{"compound": "FeMg₃F₈", "space_group": "Cmmm", "system": "neutral V_{F} (site 2 of 3), 24-atom cell", "method": "PW91", "net spin moment of the cell [μB]": 7.074, "largest spin moment on one atom [μB]": 3.183}
{"compound": "ordered BaTe₀.₂₅Se₀.₇₅", "space_group": "Pm3̄m", "method": "DFT-PBEsol", "formation energy [eV per atom]": -1.95}
{"compound": "(100)-oriented gamma′-AlCu₃ surface", "system": "8.3 Å film", "method": "r²SCAN+D4", "work function [eV]": 4.87}
{"compound": "SnPb2SiO8", "space_group": "P2", "method": "LAK", "electron effective mass [electron masses]": 0.16}
{"compound": "Mo₂PbCaO₈", "space_group": "I4̄", "system": "neutral Hᵢ, 24-atom cell", "method": "DFT-r2SCAN", "net spin moment of the cell [μB]": 1}
{"compound": "iridium", "method": "DFT-PBE", "volume [Å³ per atom]": 14.5, "experiment": "volume = 14.15 Å³/atom (diffraction)"}
{"compound": "(112̄0)-oriented Ga₂AlAs₃ surface", "space_group": "P3m1", "system": "8.0 Å film", "method": "DFT-PBEsol", "ionization energy [eV]": 5.13}
{"compound": "Hf₃SSe₂Te₃", "system": "neutral V_{Te} (site 2 of 3) in a sheet, 27-atom cell", "method": "DFT-PBE", "remark": "doubtful", "work function [eV]": 4.51}
{"compound": "(001)-oriented CrLi₂O₃ surface", "space_group": "C2/c", "system": "9.3 Å film", "method": "MACE-MPA-0 (machine-learned potential)", "surface energy [J/m²]": 1.17}
{"compound": "ordered Sn₂.₅Ge₀.₅C₂", "space_group": "Cm", "method": "rVV10", "density of states within about 0.4 eV of the Fermi level [states/eV per atom]": 0.228}
{"compound": "spinel CdAl2S4", "space_group": "Fd-3m", "system": "Mg substituting for Al, 6.25% Mg", "method": "DFT-PBEsol", "lattice constant a [Å]": 10.27, "mean distance from the doped site to its 6 nearest neighbours [Å]": 2.557, "change in volume per atom [%]": 0.547}
{"compound": "Al₄CuRu", "space_group": "I422", "system": "Zn_{Cu}, 1 in 4", "method": "DFT (LDA)", "density of states within about 0.4 eV of the Fermi level [states/eV per atom]": 0.488}
{"compound": "MoSeTe", "space_group": "P6̄m2", "system": "neutral V_{Mo} (next to 6 Te), 24-atom cell", "method": "rev-vdW-DF2", "mean outward shift of the defect site's first shell of neighbours [Å]": -0.097, "largest shift of a host atom [Å]": 0.102}
{"compound": "Os₂Hf", "space_group": "P6₃/mmc", "system": "Ti_{Hf}, 1 in 12", "method": "DFT-PBE", "lattice constant a [Å]": 5.201, "lattice constant c [Å]": 8.556, "mean distance from the doped site to its 16 nearest neighbours [Å]": 3.067, "change in volume per atom [%]": -0.453}
{"compound": "HFeO2", "space_group": "Pmn21", "system": "Zn substituting for Fe, 1 in 8", "method": "DFT-PBEsol", "density of states within about 0.4 eV of the Fermi level [states/eV per atom]": 0.461, "spin polarisation near the Fermi level [%]": -85.97, "net spin moment of the cell [μB]": 8, "largest spin moment on one atom [μB]": 1.046}
{"compound": "Si3Ge", "space_group": "P3m1", "method": "rev-vdW-DF2", "energy of mixing from Si and Ge in the P63/mmc structure [meV/atom]": 26.14}
{"compound": "(010)-oriented Pd₅PtSi₃ surface", "space_group": "Amm2", "system": "11.2 Å film", "method": "DFT-PBE", "work function [eV]": 4.68}
{"compound": "MgZn5S3Te3", "space_group": "Pm", "system": "Li substituting for Zn (site 2 of 5), 1 in 10", "method": "DFT (LDA)", "remark": "doubtful: it includes the strain energy of another functional's geometry", "substitution energy [eV]": -0.60}
{"compound": "VNbO4", "space_group": "Imm2", "system": "(100) surface, 4.0 Å film", "method": "DFT-PBE", "largest spin moment on one atom [μB]": 1.593}
{"compound": "WMoSe4", "space_group": "Pmma", "system": "sheet, 2 layers", "method": "HSE06@PBE", "theoretical band gap [eV]": 1.63, "experiment": "Mo0.5W0.5Se2 (monolayer, P63/mmc): optical gap = 1.65 eV (monolayer, 12 K, photoluminescence)"}
{"compound": "C54 TiSi2", "space_group": "Fddd", "method": "PET-OMat-S (machine-learned potential)", "volume [Å³ per atom]": 14.1, "experiment": "volume = 14.14 Å³/atom (diffraction)"}
{"compound": "α-cristobalite SiO2", "space_group": "P41212", "method": "DFT-PBEsol", "lattice constant a [Å]": 5.046, "lattice constant c [Å]": 7.037, "experiment": "a = 4.97, c = 6.93 Å (low cristobalite)"}
{"compound": "magnesium oxide", "system": "(110) thin film, about 7 Å thick", "method": "HSE06@PBE", "ionization energy [eV]": 5.93}
{"compound": "zirconium triselenide", "system": "2D form", "method": "DFT-PBE", "lattice constant a [Å]": 3.780, "lattice constant b [Å]": 5.483, "height between the outermost atoms [Å]": 6.231}